Computed values

Compound, Symmetry, Functional, Volume per atom [Å³/atom], expt.
Cd4BeTe5, I-4, r2SCANh, 32.0, -
ordered RbK0.125Na1.875SbSe4, No. 82, HSEsol, 31.7, -
Zr7N8, No. 2, r2SCAN+rVV10, 12.6, -
Cs2CaH4, No. 139, r2SCAN+rVV10, 22.7, -
indium monoantimonide-IV, No. 63, r2SCAN+rVV10, 27.9, InSb (F-43m): volume = 34.12 Å³/atom (diffraction)
CoTe7Se8O32, No. 1, r2SCAN, 15.6, -
Na3AsSe3, P213, r2SCAN+rVV10, 24.4, -
LuCOB, No. 8, r2SCAN, 12.2, -
Tb3Cu4Sn2Ge2, Immm, r2SCAN, 19.0, -
HgAu2GeTe2Se2, No. 5, HSE06+D3, 26.2, -
Mn3CoSi, No. 198, r2SCAN, 12.4, -
BaNiIr2, No. 160, r2SCAN, 22.6, -